First-principles data

| compound | symmetry | system | method | remark | result | lab value |
|---|---|---|---|---|---|---|
| monoclinic Cr5NiTe8 | P2/m | -1.5% biaxial strain in the (001) plane, other dimensions held | DFT-HSE06 | doubtful | net spin moment 1.01 Bohr magnetons per atom | - |
| Ni3Pt4Cu | P4/mmm | +2% uniaxial strain along [001] | DFT (LDA) | - | net spin moment 0.34 Bohr magnetons per atom | - |
| hexagonal Be2Hf | P6/mmm | +1.5% uniaxial strain along [11-20] | DFT-r2SCAN | - | lowest zone-center optical phonon frequency (negative if imaginary) 372.9 1/cm | - |
| InB3P3As | Cm | - | HSE12s | - | calculated minimum direct energy gap 0.825 eV | - |
| monoclinic Co3Ni3Ge2Si2 | Cm | - | DFT-HSE06 | doubtful: it includes the strain energy of another functional's geometry | E_f -0.05 eV atom⁻¹ | - |
| tetragonal CoPtAg2Al4 | P4mm | - | DFT-r2SCAN | - | DOS within ~0.2 eV of EF 0.234 states/eV per atom; spin polarization near the Fermi level 4.68 %; Hill shear modulus 48.80 GPa; E_Hill 130.5 GPa; elastic stiffness c11 190.6 GPa; elastic stiffness c12 99.81 GPa | - |
| Co2Cu5Ni5 | C2/m | - | DFT-PBEsol | - | net spin moment 0.45 Bohr magnetons per atom | - |
| rhombohedral Cd5Zn2Se7 | R3m | - | DFT-PBEsol | - | effective mass of electrons 0.06 mₑ | - |
| tetragonal MgAg2ZrSe4 | I-4 | - | DFT-HSE06 | - | θD from elastic constants 164.3 K | - |
| rhombohedral Na2ScInCl6 | R3 | R3 order with 50% unlike pairs | DFT-PBEsol | - | E_f -1.77 eV atom⁻¹ | - |
| orthorhombic Co5Ni3 | Cmmm | - | PET-OMat-S (machine-learned potential) | - | E_f 0.00 eV atom⁻¹ | - |
| cubic WS3 | Pm-3m | +0.5% uniaxial strain along [111] | PET-OMat-S (machine-learned potential) | - | V/N 25.7 Å³ per atom | - |
| orthorhombic Ge5Se4Te | Immm | - | DFT-PBEsol | - | E_f -0.19 eV atom⁻¹ | - |
| orthorhombic YAsTe | Pnma | +3% shear strain between [001] and [100] | DFT-r2SCAN | - | calculated energy gap 0.00 eV | - |
| trigonal Ga2TeSe | P-3m1 | P-3m1 order with 0% unlike pairs | GW (G0W0@r2SCAN) | - | calculated energy gap 1.59 eV | GaTe0.5Se0.5 (alloy, monoclinic, C2/m): band gap = 1.8 eV (nanostructure, photoluminescence) |
| rock-salt KBr | Fm-3m | -3% uniaxial strain along [111] | PBEsol+D3(BJ) | - | calculated energy gap 4.29 eV | unstrained KBr (Fm-3m): band gap = 7.4 eV |
| 3R-Lu2CCl2 | - | +1% uniaxial strain along [1-100] | rev-vdW-DF2 | doubtful | orientationally averaged effective hole mass (harmonic average) 0.967 mₑ | - |
| rhombohedral Ta3WS6 | R3 | - | DFT (LDA) | - | calculated energy gap 0.00 eV | - |
| Sr2SbI | R-3m | - | DFT-r2SCAN | - | V/N 40.3 Å³ per atom | - |
| Sn3Sb2Se6 | P-31m | - | MACE-MPA-0 (machine-learned potential) | - | V/N 29.4 Å³ per atom | - |
| rhombohedral Pb7S5Se2 | R-3m | - | DFT-r2SCAN | - | calculated minimum direct energy gap 0.677 eV | - |
| W2N | P-31m | on the lattice of Cr2N | DFT-PBEsol | - | bulk modulus B 1001 GPa | - |
| tetragonal Cs5AuO2S | P4/mmm | - | DFT-PBEsol | - | real refractive index (193 nm) 1.507; extinction coefficient at 193 nm 0.832; zero-frequency electronic refractive index (directional average) 1.908 | - |
| cubic UAu4Al | F-43m | - | DFT-r2SCAN | - | calculated energy gap 0.00 eV | - |
| tetragonal NiO2 | I41/amd | - | DFT-HSE06 | doubtful: it includes the strain energy of another functional's geometry | E − E(P-3m1) 300.6 meV/atom | - |
| C6H5N3OS | P21 | at 6 GPa | r2SCAN+D3(BJ) | - | largest S–ligand distance in the first coordination shell 1.708 Å; dilatation ΔV/V -18.61 % | - |
| monoclinic AgCNS | - | -0.5% biaxial strain in the (100) plane | DFT-r2SCAN | - | a-axis length 8.729 Å; cell length b 8.053 Å; c 8.110 Å; theoretical density 3.877 g/cm^3; mean nearest-neighbour distance 1.526 Å; minimum distance from Ag to its nearest neighbors 2.125 Å | AgCNS (C2/c): a = 8.792, b = 7.998, c = 8.207 Å (293 K, X-ray diffraction, on the paper's own axes); unstrained AgCNS (C2/c): density = 3.746 g/cm³ |
| tetragonal Co3Cu5 | P4/mmm | - | PBEsol+DMFT | - | largest paramagnetic-state d-shell local moment at long times 1.124 Bohr magnetons; largest instantaneous d-electron local moment 1.666 Bohr magnetons; mass enhancement m*/m 3.258 | - |
| TiNb2Si2 | P4/mbm | -2.25% biaxial strain in the (001) plane | PBEsol+DMFT | - | largest paramagnetic-state d-shell local moment at long times 0.049 Bohr magnetons; largest instantaneous d-electron local moment 1.714 Bohr magnetons; mass enhancement m*/m 1.108 | - |
| Ti3Co7 | C2/m | - | MACE-MPA-0 (machine-learned potential) | - | V/N 12.0 Å³ per atom | - |
| rhombohedral W2NiAl3 | R-3m | - | EAM (force field) | doubtful: it relaxed to a cell whose proportions differ from the given one's by over 8% | V/N 15.3 Å³ per atom | - |
| rhombohedral Ca4MgIn3 | R-3m | - | DFT-r2SCAN | - | DOS within ~0.2 eV of EF 0.439 states/eV per atom; Hill shear modulus 22.78 GPa; E_Hill 56.23 GPa; elastic stiffness c11 77.58 GPa; elastic stiffness c12 19.36 GPa; elastic stiffness c13 8.84 GPa | - |